Compound  Space group  System  Theory  Remark  Formation energy [eV/atom]  expt.
BaHf$_2$O$_6$Sr  Cmmm  -  SevenNet-0+D3(BJ) (machine-learned potential)  -  -3.50  -
HfO$_6$Sr$_2$Ti  P4mm  -  SevenNet-l3i5 (machine-learned potential)  -  -3.25  -
Li7Ag2N3  R-3m  -  PBE+D3  doubtful: it includes the strain energy of another functional's geometry  -0.31  -
C$_8$Hf$_7$Zr  P4/mmm  -  DFT-PBE  -  -1.00  -
GeSSeSn  Pmn2$_1$  -  DFT (LDA)  doubtful: it includes the strain energy of another functional's geometry  -0.37  -
rhombohedral zinc thioindate  R3m  isolated sheet, 1 layer  PET-MAD-S 1.6+D3(BJ) (machine-learned potential)  -  -0.78  -
aluminium nitride  P$\bar{6}$m2  -  SCAN  doubtful: it includes the strain energy of another functional's geometry  -1.14  AlN (hexagonal, P63mc): formation enthalpy -318 kJ/mol, or -1.65 eV/atom (298.15 K)
cubic sodium tetraselenoantimonate  -  -  DFT-PBE  doubtful: it includes the strain energy of another functional's geometry  -0.72  -
Al$_4$GaInSe$_3$Te$_3$  -  isolated sheet  DFT (LDA)  doubtful: it includes the strain energy of another functional's geometry  -0.42  -
spinel CdGa2O4  Fd-3m  -  MACE-MPA-0+D3(BJ) (machine-learned potential)  -  -1.86  formation enthalpy -1355 kJ/mol (298 K)
Zr2TiN3  Immm  -  PET-OMAD-S (machine-learned potential)  -  -1.92  -
AlHf$_2$Zr  Pmm2  -  WC  doubtful: it includes the strain energy of another functional's geometry  -0.16  -
AgCo$_2$Cu  Cm  -  SevenNet-0 (machine-learned potential)  doubtful: it relaxed to a cell whose proportions differ from the given one's by over 8%  0.28  -
LaO$_8$Si$_2$Ta  I$\bar{4}$m2  -  DFT-PBEsol  -  -2.95  -
GeO$_8$SiSn$_2$  Pm  -  SevenNet-0 (machine-learned potential)  -  -1.83  -
tetradymite-type Sb$_2$SeTe$_2$  -  isolated sheet, 1 layer  DFT (LDA)  doubtful: it includes the strain energy of another functional's geometry  -0.12  -
In2AsSb  P3m1  -  DFT-PBEsol  -  -0.10  -
Ru$_2$Ti  I4$_1$/amd  -  DFT-PBEsol  -  -0.26  -
CrN$_2$W  R3  -  DFT-PBE  doubtful: it includes the strain energy of another functional's geometry  -0.52  -
MnP-type iridium monosilicide  Pnma  -  DFT (LDA)  doubtful: it includes the strain energy of another functional's geometry  -0.73  formation enthalpy -128.8 kJ/mol, or -0.6675 eV/atom (powder, high-temperature direct synthesis calorimetry)
Pd$_3$Zn  P6$_3$/mmc  -  MS2  doubtful: it includes the strain energy of another functional's geometry  -0.29  -
InO$_4$ScZn  R3m  -  DFT-PBE  -  -2.17  -
AsW  I4$_1$md  -  DFT-PBEsol  doubtful: it includes the strain energy of another functional's geometry  0.11  -
CHfN$_3$Zr$_3$  I4mm  -  PET-OMAD-S (machine-learned potential)  -  -1.75  -
Fe$_2$Ni$_9$Pt  Cmmm  -  DFT-PBEsol  -  -0.06  -
InGaPAs  Pmc21  -  DFT-PBEsol  -  -0.26  -
In$_2$Ni  I4/mcm  -  PET-OMat-S (machine-learned potential)  -  -0.12  -
BiGaZr$_2$  Amm2  -  PET-OMAD-S (machine-learned potential)  -  -0.42  -
Cd$_3$MgO$_4$  Amm2  -  DFT (LDA)  doubtful: it includes the strain energy of another functional's geometry  -1.57  -
NbO$_8$TaTiV  Pm  -  WC  doubtful: it includes the strain energy of another functional's geometry  -2.75  -
hafnium titanate  C2/m  -  DFT-PBEsol  -  -3.31  HfTiO4 (orthorhombic alpha-PbO2 type, disordered, Pbcn): formation enthalpy -2034 kJ/mol (powder, 298 K, oxide-melt solution calorimetry with tabulated oxide enthalpies)
HfS$_4$Zr  Cmmm  -  TPSS  doubtful: it includes the strain energy of another functional's geometry  -1.49  -